Computed values

PBE+D3 predicts that alpha-SnS has a formation enthalpy of -0.5 eV per atom. As measured, it has a formation enthalpy of -101.8 kJ/mol, or -0.5275 eV/atom (298 K).
r2SCAN0 predicts that potassium sodium tin selenide (K3NaSn3Se8) (P4/nbm) has an a-axis lattice constant of 8.219 Å and a cell parameter along the c axis of 13.742 Å.
r2SCAN, Reuss's bound at 300 K predicts that GdAlO3 perovskite (Pnma) has a compression modulus of 194 GPa. Measurements on it find a bulk modulus of 191 GPa (orthorhombic perovskite, single crystal, single-crystal XRD).
rVV10 gives NaClO3 (P213) a C33 of 63.0 GPa, a C44 of 13.5 GPa and a C66 of 13.5 GPa. Measurements on it find a C44 of 12 GPa (single crystal, diffuse X-ray scattering).
r2SCAN+rVV10 predicts that tetragonal Mn2B (I4/mcm) has a formation enthalpy of -0.3 eV per atom. When it is measured, the formation enthalpy is -91.6 kJ/mol (tetragonal, 298 K).
G0W0@r2SCAN predicts that spinel Ge3N4 (at the r2SCAN geometry) has a computed E_g (direct) of 3.68 eV.
vdW-DF3-opt2 gives spinel CdCr2O4 (Fd-3m) an a-axis lattice constant of 8.605 Å. When CdCr2O4 (Fd-3m) is measured, a = 8.59 Å (spinel).
BEEF-vdW gives orthorhombic perovskite ScAlO3 a compression modulus of 202 GPa. As measured, ScAlO3 (Pnma) has a bulk modulus of 218 GPa (orthorhombic perovskite, 298 K).
r2SCAN+D4 gives Fe1 O4 Sb2 (P4_2/mbc) a m_spin(Fe) of 3.41 μ_B. Measurements on it find an ordered moment of 3.8 μB (for Fe, 4.2 K, neutron powder diffraction).
vdW-DF-cx gives RhSn2 (I4/mcm) an a-axis lattice constant of 6.414 Å and a cell parameter along the c axis of 5.686 Å. In experiments on it, a = 6.41, c = 5.656 Å (diffraction).
PBE+U gives tetragonal zircon BiVO4 (I4_1/amd) a formation enthalpy of -2.1 eV per atom.
LDA gives bismuth copper sulfide (BiCu3S3) (P2_12_12_1) (remark: it relaxed far from the starting structure; the highest polar mode's) a TO phonon wavenumber at the Brillouin zone centre of 368 cm^-1.
HSE06+D3 predicts that Nb5Si3 (I4/mcm) has an a-axis lattice constant of 6.462 Å and a cell parameter along the c axis of 11.684 Å. Measurements on it find a = 10.08, c = 5.077 Å (β (T1)).
optB88-vdW predicts that cotunnite-type CaH2 (Pnma) has a formation enthalpy of -0.7 eV per atom. When it is measured, the formation enthalpy is -186.2 kJ/mol (298 K).
optB88-vdW gives La5Ge3 (P63/mcm) an a-axis lattice constant of 8.996 Å and a cell parameter along the c axis of 6.900 Å. Experiment gives La5Ge3 (P63/mcm) a = 8.96, c = 6.8 Å (hexagonal).
PBE0 predicts that rutile-type CoF2 has a C33 of 202 GPa, a C44 of 39.8 GPa and a C66 of 86.7 GPa.
revPBE+D3 gives bcc Fe (Im-3m) an atomic volume of 11 Å^3/atom. Experiment gives it a volume of 11.78 Å³/atom (298 K, diffraction).
G0W0@r2SCAN gives potassium rhenium hydride (K2ReH9) (P-62m) (at the r2SCAN geometry) a computed E_g (direct) of 8.05 eV.
HSEsol predicts that orthorhombic perovskite TbFeO3 (remark: 4f levels left out) has a computed band gap of 3.5 eV.
B3LYP gives thiospinel FeCr2S4 a computed E_g (direct) of 2.43 eV.
vdW-DF2 predicts that rock-salt NaCl (Fm-3m) has a computed band gap of 4.9 eV. When it is measured, the band gap is 8.4 eV (rocksalt, 80 K, direct, Γ15(3/2)-Γ1 interband threshold, optical absorption).
HSE06 gives K2FeGe3Se8 (P21) (on the r2SCAN+rVV10 structure) a computed band gap of 2.2 eV. As measured, it has a band gap of 1.95 eV (monoclinic).
vdW-DF2 predicts that potassium bismuth selenide (KBiSe2) (R-3m) has an a-axis lattice constant of 4.437 Å and a cell parameter along the c axis of 23.370 Å. Experiment gives it a = 4.264, c = 23.029 Å (298 K, synchrotron powder diffraction).
optB86b-vdW predicts that Ge1 S3 Sn1 (P2_1/c) has an a-axis lattice constant of 7.238 Å, a b of 10.091 Å, a cell parameter along the c axis of 6.892 Å and a β of 105.11 deg. Experiment gives Ge1 S3 Sn1 (P21/c) b = 10.22, c = 6.873 Å (on the paper's own axes).